DFT results

crystal; space group; case; functional; result; experiment
orthorhombic K2U2O7; No. 38; spin-unpolarized; r2SCAN+U; atomic volume 17 Å3/atom; K2U2O7 (P21): volume 15.93 Å³/atom (diffraction)
tetragonal Sr4Mn3O9; No. 107; -; r2SCAN+U; enthalpy of formation -2.6 eV atom⁻¹; -